Computed values

Ca2NiO3Br [P4/nmm, #129] was studied in r2SCAN+U+rVV10, where its average volume per atom equals 14.8 A^3/atom. LaTiSbO6 [P312, #149] was studied in DFT (r2SCAN), where its density ρ equals 5.48 g/cc, its formation energy with respect to competing phases equals 8 meV per atom and its E_coh equals 5.98 eV/atom. Within DFT (PBEsol), a (010)-oriented surface of Li2BaAu3 [Cmcm, #63] is found to have a γ_surf of 0.63 J/m^2. MgZrO3 [R-3, #148] was studied in hybrid DFT (HSE06), where its theoretical Eg equals 6.31 eV. In experiments on YBiO3 (defective fluorite-type cubic, Fm-3m), the smallest direct gap is 3.6 eV (film, spectroscopic ellipsometry and optical transmission). YBiO3 [R3c, #161] was studied in hybrid DFT (HSE06), where its theoretical Eg equals 4.47 eV. Within the study of doping limits (r2SCAN, against HSE06's band edges), In5SnSb3Te [P1, #1] is found to have an n-type Fermi-level limit below EC of -0.33 eV, a Fermi-level limit for hole doping, measured upward from the top of the valence band of 0.27 eV and a larger of the n-type and p-type doping limits of 0.27 eV. Within r2SCAN+rVV10, CaSn3Te4 [R-3m, #166] is found to have a formation enthalpy of -0.66 eV/atom. Within hybrid DFT (HSE06), Mg2MnWO6 [R3, #146] is found to have a largest atomic magnetic moment of 4.11 Bohr magnetons, a magnetisation μ0M of 0.00 T and a lowest energy among non-FM spin configurations, referenced to FM of -6 meV per magnetic atom.